When unstrained Ge (P43212) is measured, the volume is 20.45 Å³/atom (diffraction). At the hybrid DFT (HSE06) level, Ge-III ((100) in-plane biaxial strain of -1.5%) shows a mean atomic volume of 20.2 Å³ per atom.
At the DFT (PBEsol) level, Hf4NbFe5 (P4/mmm) (spins alternating (100) planes) shows a mean atomic volume of 14.6 Å³ per atom.
At the DFT (PBEsol) level, Rh$_{3}$Cu$_{5}$ (I-4m2) shows a mean atomic volume of 12.3 Å³ per atom.
In the lab, Ca3SnO (Pm-3m) shows a volume of 22.59 Å³/atom (diffraction). According to DFT (PBEsol), antiperovskite Ca$_{3}$SnO (Pm-3m) has a mean atomic volume of 21.8 Å³ per atom.
According to DFT (r2SCAN), HfTaV$_{2}$O$_{6}$ (R3) (pressurized to 10 GPa) has a mean atomic volume of 10.8 Å³ per atom.
At the MACE-MPA-0+D3(BJ) (machine-learned potential) level, Al3NbO7 (Pnma) shows a mean atomic volume of 12.9 Å³ per atom.
At the DFT (r2SCAN) level, BaPd$_{2}$Zn$_{5}$ (Immm) shows a mean atomic volume of 19.4 Å³ per atom.
According to DFT-LDA, SnSiO$_{4}$ (Cmmm) has a mean atomic volume of 9.7 Å³ per atom.
At the PET-OMat-S (machine-learned potential) level, TaCo$_{4}$Cu (F-43m) ((001) in-plane biaxial strain of +3%) shows a mean atomic volume of 12.4 Å³ per atom.
According to PET-OMAD-S+D3(BJ) (machine-learned potential), Cd$_{2}$Hg$_{3}$S$_{2}$Te$_{3}$ (Cm) has a mean atomic volume of 29.2 Å³ per atom.
According to MACE-MPA-0 (machine-learned potential), GaAl$_{6}$NAs$_{6}$ (Cm) has a mean atomic volume of 21.2 Å³ per atom.
According to TM, Heusler TiNi$_{2}$Al has a mean atomic volume of 12.4 Å³ per atom.
At the PET-OMat-S (machine-learned potential) level, Ti$_{5}$Mo$_{4}$Ni (P4/mmm) shows a mean atomic volume of 15.4 Å³ per atom.
According to DFT (r2SCAN), W$_{5}$Mo$_{4}$ (I4/mmm) (+4.5% strain applied along the [110] axis) has a mean atomic volume of 16.2 Å³ per atom.
According to DFT (r2SCAN), NaO$_{2}$Br (C2/c) has a mean atomic volume of 15.4 Å³ per atom.
At the MACE-MPA-0 (machine-learned potential) level, Ba2UCrO6 (P4/mmm) (P4/mmm order with 67% unlike pairs) shows a mean atomic volume of 15.1 Å³ per atom.